Calculated properties

| compound | symmetry | system | theory | remark | result | experimental value |
|---|---|---|---|---|---|---|
| monoclinic LaO$_2$ | C2/m, #12 | - | r2SCAN meta-GGA | - | lowest zone-centre optic mode frequency (negative when imaginary) 101.2 cm-1; lattice thermal conductivity (κ$_{xx}$ + κ$_{yy}$ + κ$_{zz}$)/3 at 300 K 8.813 W/m-K; Tr(κ$_L$)/3 at 300 K with zero isotopic mass variance 8.815 W/m-K | - |
| tetragonal YTiRu$_2$ | P4/mmm, #123 | - | PET-OMat-S (machine-learned potential) | - | lowest zone-centre optic mode frequency (negative when imaginary) 111.0 cm-1 | - |
| triclinic Mg$_4$Si$_3$GeN$_8$ | P1, #1 | +2.4% uniaxial deformation along [010], cell otherwise fixed | r2SCAN meta-GGA | - | total energy per atom referenced to zero strain 6.093 meV/atom; uniaxial normal stress (compression negative) 7.394 GPa | - |
| cubic MgZn$_3$Te$_4$ | P$\bar{4}$3m, #215 | +3% (110) biaxial strain | DD-RSH-CAM | - | theoretical min. direct gap 2.303 eV | unstrained MgZn3Te4 (alloy, F-43m): band gap 2.4 eV (UV-vis-NIR transmittance) |
| r-BN | - | - | rev-vdW-DF2 | without LO-TO splitting | maximum zone-center phonon frequency (no LO-TO splitting) 1344 cm-1 | highest zone-centre phonon 1366 cm⁻¹ (rhombohedral, ABC stacking, powder, Raman spectroscopy) |
| triclinic SrYF$_5$ | P$\bar{1}$, #2 | - | DFT (PBEsol) | - | B$_0$ 49 GPa | - |
| monoclinic KNaTl$_2$Br$_4$ | P2/m, #10 | - | MACE-MPA-0 (machine-learned potential) | without LO-TO splitting | maximum zone-center phonon frequency (no LO-TO splitting) 129 cm-1 | - |
| tetragonal SnSi$_5$C$_6$ | P$\bar{4}$m2, #115 | - | GFN1-xTB (tight binding) | - | directionally averaged hole effective mass (harmonic mean) 0.804 m_e; polycrystalline shear modulus in the Voigt-Reuss-Hill approximation 122.6 GPa; modulus of elasticity (Hill average) 304.8 GPa; C$_{11}$ 409.9 GPa; C$_{12}$ 57.61 GPa | - |
| monoclinic H$_2$Sn$_2$SOI$_2$ | Cm, #8 | - | rVV10 | without LO-TO splitting | maximum zone-center phonon frequency (no LO-TO splitting) 3528 cm-1 | - |
| trigonal CaMg$_2$P$_2$O$_8$ | P$\bar{3}$, #147 | - | MACE-MPA-0 (machine-learned potential) | - | volume 13.8 A^3/atom | - |
| cubic CaCu$_4$In | F$\bar{4}$3m, #216 | uniaxial strain ε = -0.75% along [001] | r2SCAN meta-GGA | - | volume 15.4 A^3/atom | - |
| tetragonal Ag$_2$HgI$_4$ | P$\bar{4}$2m, #111 | - | DFT (PBEsol) | doubtful | mean electronic dielectric constant ε$_∞$ 6.024; zero-frequency electronic refractive index (directional average) 2.454 | - |